{"compound": "orthorhombic HfPdSi(010)", "space_group": "Pnma", "system": "3.9 Å thick", "method": "DFT (PBEsol)", "surface energy [J/m²]": 2.22}
{"compound": "beta-sodium aluminate(010)", "system": "7.1 Å thick", "method": "DFT (PBE)", "surface energy [J/m²]": 1.36}
{"compound": "RuCo2", "space_group": "P-3m1", "system": "(0001) surface, 18.3 Å film", "method": "DFT (PBE)", "remark": "not the ground state", "density of states at the Fermi level [states/eV per atom]": 1.347, "spin polarisation near the Fermi level [%]": -23.19, "largest spin moment on one atom [μB]": 1.538}
{"compound": "tetragonal YMnAs2", "space_group": "P4/nmm", "method": "r2SCAN meta-GGA", "net moment [μB per atom]": 0.96}
{"compound": "zinc-blende InSb", "space_group": "F-43m", "system": "(110) surface, 6.9 Å film", "method": "r2SCAN meta-GGA", "ionization potential [eV]": 4.80, "expt.": "ionisation energy 4.77 eV (single crystal, (110) face, photoelectric threshold)"}
{"compound": "rhombohedral ordered InP0.75As0.25", "space_group": "R-3m", "system": "neutral O_i defect, 32 atoms per supercell, pure elements as reference", "method": "DFT (PBEsol)", "defect formation energy [eV]": -1.96}
{"compound": "trigonal PdAuSn2(11-20)", "space_group": "P-3m1", "system": "6.2 Å thick", "method": "DFT-LDA", "remark": "doubtful: it includes the strain energy of another functional's geometry", "surface energy [J/m²]": 1.09}
{"compound": "trigonal ordered AlP0.5As0.5", "space_group": "P3m1", "system": "neutral V_As defect, cell size N_atoms = 36", "method": "DFT (PBE)", "mean outward shift of the defect site's first shell of neighbours [Å]": -0.131, "largest shift of a host atom [Å]": 0.582}
{"compound": "dhcp gold", "method": "r2SCAN meta-GGA", "density of states within about 0.4 eV of the Fermi level [states/eV per atom]": 0.274}
{"compound": "rhombohedral TiNiSi4", "space_group": "R-3m", "method": "DFT (PBE)", "density of states within about 0.2 eV of the Fermi level [states/eV per atom]": 0.361}
{"compound": "trigonal MgCd4ZnS6", "space_group": "P3m1", "method": "DFT (PBEsol)", "lattice constant a [Å]": 4.045, "lattice constant c [Å]": 19.88}
{"compound": "orthorhombic ordered In0.2Ga0.4Al0.4As(010)", "space_group": "Imm2", "system": "8.1 Å thick", "method": "TPSS", "ionization potential [eV]": 5.06}
{"compound": "TiTaAl4", "space_group": "Amm2", "method": "DFT (PBEsol)", "lattice constant a [Å]": 3.969, "lattice constant b [Å]": 3.898, "lattice constant c [Å]": 12.14, "density [g/cm³]": 5.952, "mean distance to the nearest neighbour [Å]": 2.708, "shortest distance between two atoms [Å]": 2.696}
{"compound": "trigonal LuSc2N3", "space_group": "P-3m1", "method": "DFT (PBE)", "density of states within about 0.4 eV of the Fermi level [states/eV per atom]": 0.043}
{"compound": "monoclinic ordered Zr0.5Ti0.5Si(010)", "space_group": "P21/m", "system": "7.4 Å thick", "method": "r2SCAN meta-GGA", "density of states within about 0.2 eV of the Fermi level [states/eV per atom]": 0.510}
{"compound": "FeB-type hafnium monosilicide(001)", "space_group": "Pnma", "system": "10.3 Å thick", "method": "DFT (PBEsol)", "computed band gap [eV]": 0.00}
{"compound": "trigonal ordered Mg0.125Zn0.875S0.75Se0.25", "space_group": "P3m1", "method": "DFT (PBEsol)", "computed widest gap near the Fermi level [eV]": 1.523, "computed gap between filled and empty levels [eV]": 1.523}
{"compound": "Al", "space_group": "Fm-3m", "system": "(110) surface, 9.9 Å film", "method": "DFT (PBEsol)", "work function [eV]": 4.01, "expt.": "work function 4.28 eV (fcc, (110) face)"}
{"compound": "wurtzite GaSb", "space_group": "P63mc", "method": "PBEsol+D3", "remark": "doubtful: it includes the strain energy of another functional's geometry", "energy of formation [eV per atom]": -0.11, "expt.": "GaSb (F-43m): formation enthalpy -41.86 kJ/mol (298 K)"}
{"compound": "W2MoS3Se3", "space_group": "Cm", "system": "sheet, 1 layer", "method": "PET-OMat-S+D3(BJ) (machine-learned potential)", "energy of formation [eV per atom]": -0.69}
{"compound": "monoclinic ordered YSc0.5Ga0.5N2", "space_group": "C2/m", "method": "DFT (PBEsol)", "hole mass (harmonic mean over directions) [m_e]": 0.481}
{"compound": "trigonal Cd5ZnS6", "space_group": "P3m1", "system": "neutral V_S defect (site 3 of 6), cell size N_atoms = 48", "method": "revPBE+D3(BJ)", "computed widest gap near the Fermi level [eV]": 1.289, "computed gap between filled and empty levels [eV]": 1.289}
{"compound": "NbO2", "space_group": "P63/mmc", "method": "PBE+D3(BJ)", "lattice constant a [Å]": 2.966, "lattice constant c [Å]": 9.482, "density [g/cm³]": 5.742, "mean distance to the nearest neighbour [Å]": 2.076, "mean spacing of the layers [Å]": 4.741, "expt.": "NbO2 (I41/a): density 5980 kg/m³"}
{"compound": "tetragonal potassium tetrachloroplatinate (K2PtCl4)", "space_group": "P4/mmm", "system": "neutral V_Cl defect, cell size N_atoms = 28", "method": "DFT-LDA", "net spin moment of the cell [μB]": 0.998, "largest spin moment on one atom [μB]": 0.543}